DFT results

Calculations on Al1 Ca3 N3 [P21/c, no. 14] with Boltzmann equation in r²SCAN yield a fraction of the phonon thermal conductivity carried by interband tunneling at room temperature (r2SCAN BTE) of 21.11 %, a max/min LTC anisotropy at room temperature (DFT-r2SCAN + BTE) of 1.09, a worst-direction phonon thermal conductivity kph at room temperature (Boltzmann transport, r2SCAN) of 3.23 W/m·K, a mean relative spectral width of the phonon modes at room temperature from Boltzmann transport theory at the r²SCAN level of 2.50 % and a κl,avg at room temperature (r²SCAN) of 3.32 W/m·K.
In experiments on CaMg(CO3)2 (R-3), the thermal conductivity is 5.1 W/(m K) (polycrystal, 308 K, measured on a machined disk). With Boltzmann equation in r²SCAN, we obtain for dolomite CaMg(CO3)2 [R-3] a fraction of the phonon thermal conductivity carried by interband tunneling at room temperature (r2SCAN BTE) of 5.05 %, a max/min LTC anisotropy at room temperature (DFT-r2SCAN + BTE) of 1.22, a worst-direction phonon thermal conductivity kph at room temperature (Boltzmann transport, r2SCAN) of 6.26 W/m·K, a mean relative spectral width of the phonon modes at room temperature from Boltzmann transport theory at the r²SCAN level of 1.82 % and a κl,avg at room temperature (r²SCAN) of 7.18 W/m·K.
Calculations on AgZnGaTe3 [Cm] with Boltzmann equation in r²SCAN yield a fraction of the phonon thermal conductivity carried by interband tunneling at room temperature (r2SCAN BTE) of 2.10 %, a max/min LTC anisotropy at room temperature (DFT-r2SCAN + BTE) of 1.30, a worst-direction phonon thermal conductivity kph at room temperature (Boltzmann transport, r2SCAN) of 2.68 W/m·K, a mean relative spectral width of the phonon modes at room temperature from Boltzmann transport theory at the r²SCAN level of 2.08 % and a κl,avg at room temperature (r²SCAN) of 3 W/m·K.
Calculations on tetragonal TlInSe2 with Boltzmann equation in r²SCAN+rVV10 yield a fraction of the phonon thermal conductivity carried by interband tunneling at room temperature (r2SCAN BTE) of 11.00 %, a max/min LTC anisotropy at room temperature (DFT-r2SCAN + BTE) of 3.75, a worst-direction phonon thermal conductivity kph at room temperature (Boltzmann transport, r2SCAN) of 0.40 W/m·K, a mean relative spectral width of the phonon modes at room temperature from Boltzmann transport theory at the r²SCAN level of 6.00 % and a mean κ_lat at room temperature obtained by solving the phonon Boltzmann equation with r2SCAN force constants of 0.76 W/m·K.
Calculations on Sr-åkermanite (Sr2MgSi2O7) [P-421m, no. 113] with Boltzmann equation in r²SCAN+rVV10 yield a fraction of the phonon thermal conductivity carried by interband tunneling at room temperature (r2SCAN BTE) of 15.00 %, a max/min LTC anisotropy at room temperature (DFT-r2SCAN + BTE) of 1.37, a worst-direction phonon thermal conductivity kph at room temperature (Boltzmann transport, r2SCAN) of 2.55 W/m·K, a mean relative spectral width of the phonon modes at room temperature from Boltzmann transport theory at the r²SCAN level of 2.70 % and a mean κ_lat at room temperature obtained by solving the phonon Boltzmann equation with r2SCAN force constants of 3.18 W/m·K.
With Boltzmann equation in r²SCAN, we obtain for Al1 Ga1 P2 [P-4m2, no. 115] a fraction of the phonon thermal conductivity carried by interband tunneling at room temperature (r2SCAN BTE) of 0.10 %, a max/min LTC anisotropy at room temperature (DFT-r2SCAN + BTE) of 1.32, a worst-direction phonon thermal conductivity kph at room temperature (Boltzmann transport, r2SCAN) of 43.31 W/m·K, a mean relative spectral width of the phonon modes at room temperature from Boltzmann transport theory at the r²SCAN level of 0.44 %, a mean κ_lat at room temperature obtained by solving the phonon Boltzmann equation with r2SCAN force constants of 52.59 W/m·K and a direction-averaged κL (r2SCAN, 300 K, 20 nm grains) of 7.5 W/m·K.
With Boltzmann equation in r²SCAN+rVV10, we obtain for Al1 Se1 [P63/mmc, no. 194] a fraction of the phonon thermal conductivity carried by interband tunneling at room temperature (r2SCAN BTE) of 0.16 %, a maximum-to-minimum directional phonon thermal conductivity ratio at room temperature from vdW-corrected r²SCAN of 18.4, a worst-direction phonon thermal conductivity kph at room temperature (Boltzmann transport, r2SCAN) of 1.83 W/m·K, a r2SCAN+vdW average phonon linewidth-to-frequency ratio at room temperature of 0.6 % and a mean κ_lat at room temperature obtained by solving the phonon Boltzmann equation with r2SCAN force constants of 23.05 W/m·K.
Calculations on Mg3 O7 Ti2 [Cmc21, no. 36] with Boltzmann equation in r²SCAN yield a fraction of the phonon thermal conductivity carried by interband tunneling at room temperature (r2SCAN BTE) of 27.64 %, a max/min LTC anisotropy at room temperature (DFT-r2SCAN + BTE) of 1.11, a lattice thermal conductivity along the least conductive direction at room temperature (r2SCAN) of 3.66 W/m·K, a mean relative spectral width of the phonon modes at room temperature from Boltzmann transport theory at the r²SCAN level of 3.18 % and a mean κ_lat at room temperature obtained by solving the phonon Boltzmann equation with r2SCAN force constants of 3.82 W/m·K.
With Boltzmann equation in r²SCAN, we obtain for BaCa2Si3O9 [P-1] a fraction of the phonon thermal conductivity carried by interband tunneling at room temperature (r2SCAN BTE) of 16.42 %, a max/min LTC anisotropy at room temperature (DFT-r2SCAN + BTE) of 1.29, a worst-direction phonon thermal conductivity kph at room temperature (Boltzmann transport, r2SCAN) of 2.16 W/m·K, a mean relative phonon linewidth at room temperature (r2SCAN) of 2.1 % and a mean κ_lat at room temperature obtained by solving the phonon Boltzmann equation with r2SCAN force constants of 2.42 W/m·K.
Calculations on Cu2 In2 S1 Te3 [C2, no. 5] with Boltzmann equation in r²SCAN+rVV10 yield a fraction of the phonon thermal conductivity carried by interband tunneling at room temperature (r2SCAN BTE) of 1.27 %, a max/min LTC anisotropy at room temperature (DFT-r2SCAN + BTE) of 1.08, a worst-direction phonon thermal conductivity kph at room temperature (Boltzmann transport, r2SCAN) of 5.40 W/m·K, a r2SCAN+vdW average phonon linewidth-to-frequency ratio at room temperature of 1.6 % and a mean κ_lat at room temperature obtained by solving the phonon Boltzmann equation with r2SCAN force constants of 5.61 W/m·K.
With Boltzmann equation in r²SCAN, we obtain for Hf1 O4 Sn1 [Cmmm, no. 65] a fraction of the phonon thermal conductivity carried by interband tunneling at room temperature (r2SCAN BTE) of 0.95 %, a r2SCAN anisotropy ratio (max/min) of the lattice thermal conductivity κL at room temperature of 1.84, a lattice thermal conductivity along the least conductive direction at room temperature (r2SCAN) of 25.27 W/m·K, a mean relative phonon linewidth at room temperature (r2SCAN) of 1.0 % and a mean κ_lat at room temperature obtained by solving the phonon Boltzmann equation with r2SCAN force constants of 32.90 W/m·K.
With Boltzmann equation in r²SCAN, we obtain for Te5 Tl1 Y5 [C2/m, no. 12] a fraction of the phonon thermal conductivity carried by interband tunneling at room temperature (r2SCAN BTE) of 3.09 % and a mean relative phonon linewidth at room temperature (r2SCAN) of 0.9 %.
Calculations on As1 Cd1 P1 Sn1 [I212121, no. 24] with Boltzmann equation in r²SCAN yield a fraction of the phonon thermal conductivity carried by interband tunneling at room temperature (r2SCAN BTE) of 0.51 %, a max/min LTC anisotropy at room temperature (DFT-r2SCAN + BTE) of 1.05, a worst-direction phonon thermal conductivity kph at room temperature (Boltzmann transport, r2SCAN) of 11.10 W/m·K, a mean relative spectral width of the phonon modes at room temperature from Boltzmann transport theory at the r²SCAN level of 1.05 % and a κl,avg at room temperature (r²SCAN) of 11.31 W/m·K.
Calculations on zircon-type ScAsO4 [I41/amd, no. 141] with Boltzmann equation in r²SCAN yield a fraction of the phonon thermal conductivity carried by interband tunneling at room temperature (r2SCAN BTE) of 4.80 %, a max/min LTC anisotropy at room temperature (DFT-r2SCAN + BTE) of 1.25, a worst-direction phonon thermal conductivity kph at room temperature (Boltzmann transport, r2SCAN) of 9.51 W/m·K, a mean relative phonon linewidth at room temperature (r2SCAN) of 1.6 % and a κl,avg at room temperature (r²SCAN) of 10.31 W/m·K.
Calculations on Ge1 Mg2 N4 Si1 [Pmn21, no. 31] with Boltzmann equation in r²SCAN yield a fraction of the phonon thermal conductivity carried by interband tunneling at room temperature (r2SCAN BTE) of 0.38 %, a max/min LTC anisotropy at room temperature (DFT-r2SCAN + BTE) of 1.67, a worst-direction phonon thermal conductivity kph at room temperature (Boltzmann transport, r2SCAN) of 44.97 W/m·K, a mean relative spectral width of the phonon modes at room temperature from Boltzmann transport theory at the r²SCAN level of 0.41 % and a mean κ_lat at room temperature obtained by solving the phonon Boltzmann equation with r2SCAN force constants of 63.43 W/m·K.
With Boltzmann equation in r²SCAN, we obtain for Cu3 Ga1 S4 [I-42m, no. 121] a fraction of the phonon thermal conductivity carried by interband tunneling at room temperature (r2SCAN BTE) of 0.84 % and a mean relative spectral width of the phonon modes at room temperature from Boltzmann transport theory at the r²SCAN level of 1.97 %.
With Boltzmann equation in r²SCAN, we obtain for GaAlN2 [P3m1] a fraction of the phonon thermal conductivity carried by interband tunneling at room temperature (r2SCAN BTE) of 0.00 %, a max/min LTC anisotropy at room temperature (DFT-r2SCAN + BTE) of 1.60, a worst-direction phonon thermal conductivity kph at room temperature (Boltzmann transport, r2SCAN) of 133.16 W/m·K, a mean relative spectral width of the phonon modes at room temperature from Boltzmann transport theory at the r²SCAN level of 0.30 %, a mean κ_lat at room temperature obtained by solving the phonon Boltzmann equation with r2SCAN force constants of 186.63 W/m·K and a direction-averaged κL (r2SCAN, 300 K, 20 nm grains) of 19.6 W/m·K.
With Boltzmann equation in r²SCAN, we obtain for Se1 Si1 Y2 [I41/amd, no. 141] a fraction of the phonon thermal conductivity carried by interband tunneling at room temperature (r2SCAN BTE) of 1.36 % and a mean relative spectral width of the phonon modes at room temperature from Boltzmann transport theory at the r²SCAN level of 0.48 %.
Calculations on Ga2 S1 Si1 [I-42d, no. 122] with Boltzmann equation in r²SCAN yield a fraction of the phonon thermal conductivity carried by interband tunneling at room temperature (r2SCAN BTE) of 1.44 %, a r2SCAN anisotropy ratio (max/min) of the lattice thermal conductivity κL at room temperature of 1.01, a lattice thermal conductivity along the least conductive direction at room temperature (r2SCAN) of 12.89 W/m·K, a mean relative phonon linewidth at room temperature (r2SCAN) of 1.5 % and a mean κ_lat at room temperature obtained by solving the phonon Boltzmann equation with r2SCAN force constants of 12.96 W/m·K.
Calculations on Ba3 Co2 O9 [R-3c, no. 167] with Boltzmann equation in r²SCAN yield a fraction of the phonon thermal conductivity carried by interband tunneling at room temperature (r2SCAN BTE) of 7.97 % and a mean relative spectral width of the phonon modes at room temperature from Boltzmann transport theory at the r²SCAN level of 2.23 %.
With Boltzmann equation in r²SCAN+rVV10, we obtain for Mo1 Se8 W3 [P-6m2, no. 187] a fraction of the phonon thermal conductivity carried by interband tunneling at room temperature (r2SCAN BTE) of 0.16 %, a max/min LTC anisotropy at room temperature (DFT-r2SCAN + BTE) of 38.45, a worst-direction phonon thermal conductivity kph at room temperature (Boltzmann transport, r2SCAN) of 1.40 W/m·K, a mean relative spectral width of the phonon modes at room temperature from Boltzmann transport theory at the r²SCAN level of 0.23 % and an isotropically averaged lattice contribution to the thermal conductivity at room temperature (vdW-corrected r2SCAN) of 36.42 W/m·K.
With Boltzmann equation in r²SCAN, we obtain for Ag1 O2 Pt1 [P2/m, no. 10] a fraction of the phonon thermal conductivity carried by interband tunneling at room temperature (r2SCAN BTE) of 1.44 %, a r2SCAN anisotropy ratio (max/min) of the lattice thermal conductivity κL at room temperature of 6.38, a lattice thermal conductivity along the least conductive direction at room temperature (r2SCAN) of 2.90 W/m·K, a mean relative phonon linewidth at room temperature (r2SCAN) of 3.6 % and a mean κ_lat at room temperature obtained by solving the phonon Boltzmann equation with r2SCAN force constants of 9.41 W/m·K.
With Boltzmann equation in r²SCAN, we obtain for Al1 Cu2 In1 S3 Te1 [P1, no. 1] a fraction of the phonon thermal conductivity carried by interband tunneling at room temperature (r2SCAN BTE) of 1.97 %, a max/min LTC anisotropy at room temperature (DFT-r2SCAN + BTE) of 1.17, a worst-direction phonon thermal conductivity kph at room temperature (Boltzmann transport, r2SCAN) of 4.66 W/m·K, a mean relative spectral width of the phonon modes at room temperature from Boltzmann transport theory at the r²SCAN level of 3.82 % and a mean κ_lat at room temperature obtained by solving the phonon Boltzmann equation with r2SCAN force constants of 5.04 W/m·K.
With Boltzmann equation in r²SCAN, we obtain for O4 Sr2 Zr1 [P42/ncm, no. 138] a fraction of the phonon thermal conductivity carried by interband tunneling at room temperature (r2SCAN BTE) of 32.60 %, a max/min LTC anisotropy at room temperature (DFT-r2SCAN + BTE) of 1.77, a worst-direction phonon thermal conductivity kph at room temperature (Boltzmann transport, r2SCAN) of 1.34 W/m·K, a mean relative spectral width of the phonon modes at room temperature from Boltzmann transport theory at the r²SCAN level of 5.73 % and a κl,avg at room temperature (r²SCAN) of 2.02 W/m·K.
Calculations on Ga1 Lu1 O6 Zn3 [R3m, no. 160] with Boltzmann equation in r²SCAN yield a fraction of the phonon thermal conductivity carried by interband tunneling at room temperature (r2SCAN BTE) of 1.28 %, a max/min LTC anisotropy at room temperature (DFT-r2SCAN + BTE) of 2.26, a worst-direction phonon thermal conductivity kph at room temperature (Boltzmann transport, r2SCAN) of 10.37 W/m·K, a mean relative spectral width of the phonon modes at room temperature from Boltzmann transport theory at the r²SCAN level of 1.46 % and a κl,avg at room temperature (r²SCAN) of 19.0 W/m·K.
With Boltzmann equation in r²SCAN+D4, we obtain for Ge1 Hf1 Te4 [Cmc21, no. 36] a fraction of the phonon thermal conductivity carried by interband tunneling at room temperature (r2SCAN BTE) of 1.47 %, a mean κ_lat at room temperature obtained by solving the phonon Boltzmann equation with r2SCAN force constants of 3.14 W/m·K, a r2SCAN+vdW average phonon linewidth-to-frequency ratio at room temperature of 1.3 %, a smallest principal value of the lattice thermal conductivity tensor at room temperature from r²SCAN with van der Waals interactions of 0.749 W/m·K and a max/min LTC anisotropy at room temperature (DFT-r2SCAN + BTE) of 8.45.
With Boltzmann equation in r²SCAN, we obtain for Sm2TlTe [Cmcm] a fraction of the phonon thermal conductivity carried by interband tunneling at room temperature (r2SCAN BTE) of 2.00 % and a mean relative spectral width of the phonon modes at room temperature from Boltzmann transport theory at the r²SCAN level of 0.90 %.
Calculations on Mg4 S1 Se3 [R3m, no. 160] with Boltzmann equation in r²SCAN+rVV10 yield a fraction of the phonon thermal conductivity carried by interband tunneling at room temperature (r2SCAN BTE) of 1.03 %, a max/min LTC anisotropy at room temperature (DFT-r2SCAN + BTE) of 1.49, a worst-direction phonon thermal conductivity kph at room temperature (Boltzmann transport, r2SCAN) of 12.17 W/m·K, a mean relative spectral width of the phonon modes at room temperature from Boltzmann transport theory at the r²SCAN level of 0.73 % and an isotropically averaged lattice contribution to the thermal conductivity at room temperature (vdW-corrected r2SCAN) of 16.2 W/m·K.
With Boltzmann equation in r²SCAN, we obtain for SnWO4 [Pnna] a fraction of the phonon thermal conductivity carried by interband tunneling at room temperature (r2SCAN BTE) of 34.14 %, a max/min LTC anisotropy at room temperature (DFT-r2SCAN + BTE) of 1.19, a worst-direction phonon thermal conductivity kph at room temperature (Boltzmann transport, r2SCAN) of 1.52 W/m·K, a mean relative spectral width of the phonon modes at room temperature from Boltzmann transport theory at the r²SCAN level of 6.88 % and a mean κ_lat at room temperature obtained by solving the phonon Boltzmann equation with r2SCAN force constants of 1.67 W/m·K.
Calculations on S2 Sc2 Se1 [Immm, no. 71] with Boltzmann equation in r²SCAN yield a fraction of the phonon thermal conductivity carried by interband tunneling at room temperature (r2SCAN BTE) of 1.46 %, a max/min LTC anisotropy at room temperature (DFT-r2SCAN + BTE) of 1.68, a worst-direction phonon thermal conductivity kph at room temperature (Boltzmann transport, r2SCAN) of 7.47 W/m·K, a mean relative spectral width of the phonon modes at room temperature from Boltzmann transport theory at the r²SCAN level of 1.35 % and a κl,avg at room temperature (r²SCAN) of 9.9 W/m·K.
With Boltzmann equation in r²SCAN, we obtain for Nb2 O6 Sr1 Ti2 [P4/mmm, no. 123] a fraction of the phonon thermal conductivity carried by interband tunneling at room temperature (r2SCAN BTE) of 5.97 % and a mean relative phonon linewidth at room temperature (r2SCAN) of 2.6 %.
Calculations on Al1 Cu1 Te4 Zn2 [I-42m, no. 121] with Boltzmann equation in r²SCAN+rVV10 yield a fraction of the phonon thermal conductivity carried by interband tunneling at room temperature (r2SCAN BTE) of 0.86 %, a max/min LTC anisotropy at room temperature (DFT-r2SCAN + BTE) of 1.02, a worst-direction phonon thermal conductivity kph at room temperature (Boltzmann transport, r2SCAN) of 12.33 W/m·K, a mean relative spectral width of the phonon modes at room temperature from Boltzmann transport theory at the r²SCAN level of 1.00 % and a mean κ_lat at room temperature obtained by solving the phonon Boltzmann equation with r2SCAN force constants of 12.52 W/m·K.